{"compound": "Pd₃Cu₃Sn₂", "space_group": "Pmmm, #47", "system": "using the Ni₃Cu₃Sn₂ cell parameters", "method": "TM", "electronic DOS in a window of about ±0.2 eV centered on the Fermi energy [states/eV per atom]": 0.363}
{"compound": "MgAuBi", "space_group": "P63/mmc", "method": "HSE06", "electronic DOS in a window of about ±0.2 eV centered on the Fermi energy [states/eV per atom]": 0.398, "elastic stiffness c11 [GPa]": 50.55, "elastic stiffness c12 [GPa]": 124.5, "elastic stiffness c13 [GPa]": 40.08, "elastic stiffness c33 [GPa]": 112.5, "elastic stiffness c44 [GPa]": 0.62}
{"compound": "NbW₄Mo₅", "space_group": "P4/mmm, #123", "method": "PBEsol", "remark": "doubtful: the k-mesh, or the interpolation on it, may be too coarse", "electronic DOS in a window of about ±0.2 eV centered on the Fermi energy [states/eV per atom]": 0.603}
{"compound": "LiNbPt2", "space_group": "P4/mmm", "method": "SCAN+rVV10", "electronic DOS in a window of about ±0.2 eV centered on the Fermi energy [states/eV per atom]": 0.535}
{"compound": "K2ZrTaO6", "space_group": "Fm-3m", "method": "r2SCAN", "electronic DOS in a window of about ±0.2 eV centered on the Fermi energy [states/eV per atom]": 0.519, "VRH shear modulus G [GPa]": 97.89, "VRH Young's modulus [GPa]": 246.5, "elastic stiffness c11 [GPa]": 370.6, "elastic stiffness c12 [GPa]": 70.37, "elastic stiffness c44 [GPa]": 73.04}
{"compound": "BaCu2Sn2", "space_group": "P4/nmm", "method": "r2SCAN", "remark": "doubtful", "electronic DOS in a window of about ±0.2 eV centered on the Fermi energy [states/eV per atom]": 0.529}
{"compound": "W2CoNiAl4", "space_group": "P4mm", "method": "r2SCAN", "electronic DOS in a window of about ±0.2 eV centered on the Fermi energy [states/eV per atom]": 0.496, "VRH shear modulus G [GPa]": 90.33, "VRH Young's modulus [GPa]": 235.1, "elastic stiffness c11 [GPa]": 392.1, "elastic stiffness c12 [GPa]": 77.13, "elastic stiffness c13 [GPa]": 148.4}
{"compound": "Mn₃B₄", "space_group": "Immm, #71", "system": "at p = 16 GPa", "method": "rSCAN", "electronic DOS in a window of about ±0.2 eV centered on the Fermi energy [states/eV per atom]": 0.319, "spin polarization ratio near the Fermi energy [%]": -4.67, "largest local spin magnetic moment μ_spin [μB]": 2.340, "measured": "Mn3B4 (orthorhombic, Immm) at ambient pressure: ordered moment = 0.44 μB (for Mn, 4.2 K, Mn II site)"}
{"compound": "PdNi₂AuIn₂", "space_group": "Cmmm, #65", "method": "HSE06", "electronic DOS in a window of about ±0.2 eV centered on the Fermi energy [states/eV per atom]": 0.342}
{"compound": "Mg₂Ni₂Al", "space_group": "Immm, #71", "system": "strained +4.5% in shear between [001] and [100]", "method": "r2SCAN", "electronic DOS in a window of about ±0.2 eV centered on the Fermi energy [states/eV per atom]": 0.419, "E_strained − E_unstrained [meV/atom]": 4.735, "σ_shear [GPa]": 2.218}
{"compound": "Ir2CoNiAl4", "space_group": "P4mm", "method": "LAK", "electronic DOS in a window of about ±0.2 eV centered on the Fermi energy [states/eV per atom]": 0.229, "spin polarization ratio near the Fermi energy [%]": 4.89, "largest local spin magnetic moment μ_spin [μB]": 1.079}
{"compound": "FeCo₃Ni₄", "space_group": "Immm, #71", "system": "under biaxial strain of -0.8% in the (100) plane", "method": "PBEsol", "electronic DOS in a window of about ±0.2 eV centered on the Fermi energy [states/eV per atom]": 1.106, "spin polarization ratio near the Fermi energy [%]": -66.41, "largest local spin magnetic moment μ_spin [μB]": 2.533, "E_strained − E_unstrained [meV/atom]": 1.255, "mean biaxial stress (tension positive) [GPa]": -2.341}
{"compound": "NbPt5Cu2", "space_group": "I4/mmm", "method": "WC", "remark": "doubtful: the average over energy may be far from the value at the Fermi level itself, and can even change the other way", "electronic DOS in a window of about ±0.2 eV centered on the Fermi energy [states/eV per atom]": 0.463}
{"compound": "Pd₆Cd", "space_group": "R3̄, #148", "method": "PBEsol", "electronic DOS in a window of about ±0.2 eV centered on the Fermi energy [states/eV per atom]": 1.009}
{"compound": "NdAuIn₃", "space_group": "I4mm, #107", "method": "PBEsol+U", "electronic DOS in a window of about ±0.2 eV centered on the Fermi energy [states/eV per atom]": 0.476, "spin polarization ratio near the Fermi energy [%]": 49.64, "largest local spin magnetic moment μ_spin [μB]": 1.041}
{"compound": "SnIrF₆", "space_group": "R3̄, #148", "method": "HLE17", "electronic DOS in a window of about ±0.2 eV centered on the Fermi energy [states/eV per atom]": 0.566}
{"compound": "CrCu₃", "space_group": "Pmmn, #59", "method": "r2SCAN", "remark": "not the ground state", "electronic DOS in a window of about ±0.2 eV centered on the Fermi energy [states/eV per atom]": 0.508, "spin polarization ratio near the Fermi energy [%]": 10.24, "largest local spin magnetic moment μ_spin [μB]": 3.232}
{"compound": "hexagonal Mn₃Sn", "space_group": "P6₃/mmc, #194", "system": "at p = 2 GPa", "method": "LDA", "electronic DOS in a window of about ±0.2 eV centered on the Fermi energy [states/eV per atom]": 1.040, "spin polarization ratio near the Fermi energy [%]": -34.76, "largest local spin magnetic moment μ_spin [μB]": 2.972, "measured": "Mn3Sn (hexagonal, AB-stacked breathing kagome, P63/mmc) at ambient pressure: ordered moment = 3 μB (for Mn, neutron diffraction)"}
{"compound": "ordered PtIn₀.₂Al₀.₈", "space_group": "P4/mmm, #123", "method": "r2SCAN", "electronic DOS in a window of about ±0.2 eV centered on the Fermi energy [states/eV per atom]": 0.276}
{"compound": "LaY₂Co₄Ga₂", "space_group": "C2/m, #12", "system": "uniaxial strain ε = +0.75% along [001]", "method": "PBEsol", "electronic DOS in a window of about ±0.2 eV centered on the Fermi energy [states/eV per atom]": 0.912, "spin polarization ratio near the Fermi energy [%]": -9.69, "largest local spin magnetic moment μ_spin [μB]": 0.470, "E_strained − E_unstrained [meV/atom]": 0.209, "uniaxial stress σ (positive in tension) [GPa]": 0.540}
{"compound": "MoCoNi₂Si₅", "space_group": "Imm2, #44", "system": "under biaxial strain of +2% in the (100) plane", "method": "r2SCAN", "electronic DOS in a window of about ±0.2 eV centered on the Fermi energy [states/eV per atom]": 0.516, "E_strained − E_unstrained [meV/atom]": 10.72, "mean biaxial stress (tension positive) [GPa]": 6.383}
{"compound": "W₃Pb", "space_group": "Pm3̄n, #223", "system": "under biaxial strain of +0.5% in the (111) plane", "method": "r2SCAN", "electronic DOS in a window of about ±0.2 eV centered on the Fermi energy [states/eV per atom]": 0.571, "E_strained − E_unstrained [meV/atom]": 0.792, "mean biaxial stress (tension positive) [GPa]": 1.445}
{"compound": "NbPd", "space_group": "P4/mmm", "method": "r²SCAN-L", "electronic DOS in a window of about ±0.2 eV centered on the Fermi energy [states/eV per atom]": 0.807, "average electron speed at the Fermi level [10⁵ m/s]": 5.013}
{"compound": "B2 TiRu", "space_group": "Pm-3m", "method": "AM05", "electronic DOS in a window of about ±0.2 eV centered on the Fermi energy [states/eV per atom]": 0.248, "average electron speed at the Fermi level [10⁵ m/s]": 7.383}